DFT results

1. NiAs-type NbS, (10-10) in-plane biaxial strain of -3%: HSE06 calculated band gap 0.0 eV
2. Al3AgTi2 (Cmmm): EAM (force field) (remark: doubtful: it relaxed to a cell whose proportions differ from the given one's by over 8%) frequency of the lowest Γ-point optical mode (negative values denote imaginary frequencies) 98.78 cm^-1
3. Al2AgCuCo4 (Cmmm): LDA net magnetization 0.5 Bohr magnetons per atom
4. TaWS2Se2 (P3m1), +3% biaxial strain in the (0001) plane, other dimensions held: LAK calculated band gap 0.0 eV
5. Sn3Mo2Sb (Fmm2): HSEsol volume per atom 20 Å³/atom
6. Sr2CaIn2As4 (C2/m): r2SCAN (remark: doubtful: the cell and its end members may not have kept one structure) enthalpy of mixing ΔH_mix from the C2/m end members Sr3In2As4 and Ca3In2As4 -4.041 meV per atom
7. scheelite-type MoCaO4 (I4_1/a): GLLB-SC calculated band gap 5.8 eV; vs measured: band gap 3.79 eV (tetragonal scheelite, powder, UV-vis diffuse reflectance)
8. W2HfN3 (R32): HSE06 calculated band gap 0.0 eV
9. AlMgY (P-62m): LAK volume per atom 24 Å³/atom
10. LiAgS (Cmme): r2SCAN conduction-band effective mass 0.47 m0
11. VW (Cmmm): PBEsol electrical resistivity at 300 K 7 μΩ-cm
12. NaKCs2OAt2 (Immm): LDA conduction-band effective mass 0.27 m0